Simulation summary

[DD-RSH-CAM+SOC] Sr₂ZrO₂Se₂ (I4/mmm, #139): computed lowest direct bandgap = 3.173 eV
[r2SCAN+rVV10] WOBr₄ (tungsten oxytetrabromide) (I4, #79), -2.25% biaxial strain in the (001) plane, other dimensions held: computed lowest direct bandgap = 1.194 eV
[DFT-PBEsol] CaSnCl₆ (R3̄, #148), on the lattice of CaTiCl6: computed lowest direct bandgap = 2.837 eV
[DFT (LDA)] CO₂ (carbon dioxide) (P4₂/mnm, #136), at 1.5 GPa: computed lowest direct bandgap = 6.808 eV
[r2SCAN+D3(BJ)-ATM] Sr2Zr3O8 (C2/m), at 12 GPa: computed lowest direct bandgap = 4.667 eV
[DFT-r2SCAN] BaPbAl₄S₈ (P422, #89): computed lowest direct bandgap = 3.603 eV
[DD-r2SCANH] CaF2 (Fm-3m), -0.5% uniaxial strain along [111]: computed lowest direct bandgap = 12.98 eV [measured: unstrained CaF2 (Fm-3m): smallest direct gap = 12.1 eV (far-UV reflectance)]
[GLLB-SC] defect chalcopyrite mercury gallium telluride (I4̄, #82): computed lowest direct bandgap = 1.311 eV
[DD-r2SCANH] orthorhombic mercuric oxide: computed lowest direct bandgap = 2.902 eV, median energy of optical excitations = 7.114 eV
[DFT-HSE06] BeCdSi₂As₄ (I4̄, #82): computed lowest direct bandgap = 1.874 eV
[DFT-PBEsol] TiO2 (P63/mmc), at 6 GPa: computed lowest direct bandgap = 3.541 eV [measured: TiO2 (anatase, I41/amd) at ambient pressure: smallest direct gap = 3.5 eV]
[HSE06+D3] C₆H₁₀ClNPbS₂ (P1̄, #2): computed lowest direct bandgap = 4.213 eV
[DFT-HSE06] SnPt₃Se₈ (C2/m, #12): computed lowest direct bandgap = 1.014 eV
[HSE06+D3] HRhS₂ (Pmn2₁, #31), +1.6% biaxial strain in the (010) plane, other dimensions held: computed lowest direct bandgap = 1.658 eV, strain energy E_s = 4.945 meV/atom, mean in-plane stress (negative in compression) = 3.212 GPa
[DFT-r2SCAN] PdSnTeSe₃ (P2₁, #4), +2% uniaxial strain along [010] (remark: doubtful: the gap is so narrow that the bands may be crossed or inverted): computed lowest direct bandgap = 0.551 eV
[GW (G₀W₀@r2SCAN)] C₂N₂Te₃ (Pnma, #62): computed lowest direct bandgap = 3.060 eV
[B1WC] CdInAsS (R3m, #160): computed lowest direct bandgap = 0.901 eV
[DFT (LDA)] C₁₂H₄Cl₄S₄ (P2₁/c, #14), at 3 GPa: computed lowest direct bandgap = 2.062 eV
[DFT-r2SCAN] MgSbS₂I (C2/m, #12), on the lattice of MgSbSe2I: computed lowest direct bandgap = 1.310 eV
[GLLB-SC] alpha-boron oxide, +1.5% uniaxial strain along [0001]: computed lowest direct bandgap = 11.13 eV
[DD-r2SCANH] SnO₂ (tin dioxide) (Fd3̄m, #227), -1.2% uniaxial strain along [110]: computed lowest direct bandgap = 5.113 eV [measured: unstrained SnO2 (tetragonal, P42/mnm): band gap = 3.6 eV]
[DFT-HSE06] CsKAs3 (Fmmm): computed lowest direct bandgap = 0.887 eV
[rVV10] C₂₆H₁₂Se₈ (P1̄, #2): computed lowest direct bandgap = 1.548 eV
[HSE06+D3] SnBiSe₃ (R3̄, #148), +0.8% biaxial strain in the (0001) plane: computed lowest direct bandgap = 0.584 eV, strain energy E_s = 0.980 meV/atom, mean in-plane stress (negative in compression) = 0.665 GPa